Simulation summary

AgAlO2 (silver aluminate) [#194] | Boltzmann equation in r2SCAN | Wigner coherence term as a fraction of the total lattice thermal conductivity at 300 K (r2SCAN, Boltzmann transport) 0.50 % | ratio of maximum to minimum directional lattice thermal conductivity at 300 K from the Boltzmann transport equation with the r2SCAN functional 1.13 | lattice thermal conductivity along the least conductive direction at 300 K (BTE, r2SCAN) 39.37 W/(m·K) | average phonon broadening relative to mode frequency at 300 K from the BTE with the r2SCAN functional 0.85 % | isotropic average of the lattice thermal conductivity tensor at 300 K (Boltzmann transport, r2SCAN meta-GGA) 42.88 W/(m·K) | isotropically averaged lattice contribution to the thermal conductivity for a crystallite size of 20 nm at 300 K (DFT, r2SCAN) 14.3 W/(m·K)
MgSiN2 (magnesium silicon nitride) [#92] | Boltzmann equation in r2SCAN+rVV10 | Wigner coherence term as a fraction of the total lattice thermal conductivity at 300 K (r2SCAN, Boltzmann transport) 1.06 % | ratio of maximum to minimum directional lattice thermal conductivity at 300 K from the Boltzmann transport equation with the r2SCAN functional 1.38 | lattice thermal conductivity along the least conductive direction at 300 K (BTE, r2SCAN) 32.01 W/(m·K) | average phonon broadening relative to mode frequency at 300 K from the BTE with the r2SCAN functional 0.59 % | isotropic average of the lattice thermal conductivity tensor at 300 K (Boltzmann transport, r2SCAN meta-GGA) 36.07 W/(m·K) | direction-averaged lattice thermal conductivity κL for 20 nm grains at 300 K from dispersion-corrected r2SCAN 8.4 W/(m·K); vs experiment: MgSiN2 (Pna21): thermal conductivity = 23 W/(m K) (polycrystal, 300 K)
wurtzite-stannite copper zinc germanium sulfide | Boltzmann equation in r2SCAN | Wigner coherence term as a fraction of the total lattice thermal conductivity at 300 K (r2SCAN, Boltzmann transport) 2.01 % | ratio of maximum to minimum directional lattice thermal conductivity at 300 K from the Boltzmann transport equation with the r2SCAN functional 1.22 | lattice thermal conductivity along the least conductive direction at 300 K (BTE, r2SCAN) 7.64 W/(m·K) | average phonon broadening relative to mode frequency at 300 K from the BTE with the r2SCAN functional 2.62 % | average κL (r2SCAN, 300 K) 8.65 W/(m·K)
3R-tungsten disulfide | Boltzmann equation in r2SCAN+rVV10 | Wigner coherence term as a fraction of the total lattice thermal conductivity at 300 K (r2SCAN, Boltzmann transport) 0.00 % | ratio of maximum to minimum directional lattice thermal conductivity at 300 K from the Boltzmann transport equation with the r2SCAN functional 73.64 | lattice thermal conductivity along the least conductive direction at 300 K (BTE, r2SCAN) 2.68 W/(m·K) | average phonon broadening relative to mode frequency at 300 K from the BTE with the r2SCAN functional 0.10 % | mean phonon thermal conductivity κph at 300 K calculated using r2SCAN with van der Waals corrections 132.7 W/(m·K); vs experiment: WS2 (P63/mmc): thermal conductivity = 53 W/(m K) (bilayer)
HgCd3Se4 [P63mc] | Boltzmann equation in r2SCAN+rVV10 | Wigner coherence term as a fraction of the total lattice thermal conductivity at 300 K (r2SCAN, Boltzmann transport) 10.77 % | ratio of maximum to minimum directional lattice thermal conductivity at 300 K from the Boltzmann transport equation with the r2SCAN functional 1.21 | lattice thermal conductivity along the least conductive direction at 300 K (BTE, r2SCAN) 1.10 W/(m·K) | mode-averaged phonon linewidth normalized by frequency at 300 K in r2SCAN with van der Waals corrections 3.1 % | isotropic average of the lattice thermal conductivity tensor at 300 K (Boltzmann transport, r2SCAN meta-GGA) 1.18 W/(m·K)
Y3RuO6 [#148] | Boltzmann equation in r2SCAN | Wigner coherence term as a fraction of the total lattice thermal conductivity at 300 K (r2SCAN, Boltzmann transport) 6.22 % | mean relative phonon linewidth at 300 K (r2SCAN) 1.7 %
RbMnP [P4/nmm] | Boltzmann equation in r2SCAN+rVV10 | Wigner coherence term as a fraction of the total lattice thermal conductivity at 300 K (r2SCAN, Boltzmann transport) 1.00 % | κL,max/κL,min (r2SCAN+vdW, 300 K) 4.3 | mode-averaged phonon linewidth normalized by frequency at 300 K in r2SCAN with van der Waals corrections 1.0 %
BaAgP [#194] | Boltzmann equation in r2SCAN+rVV10 | Wigner coherence term as a fraction of the total lattice thermal conductivity at 300 K (r2SCAN, Boltzmann transport) 2.00 % | ratio of maximum to minimum directional lattice thermal conductivity at 300 K from the Boltzmann transport equation with the r2SCAN functional 1.02 | lattice thermal conductivity along the least conductive direction at 300 K (BTE, r2SCAN) 4.26 W/(m·K) | average phonon broadening relative to mode frequency at 300 K from the BTE with the r2SCAN functional 1.30 % | mean phonon thermal conductivity κph at 300 K calculated using r2SCAN with van der Waals corrections 4.3 W/(m·K)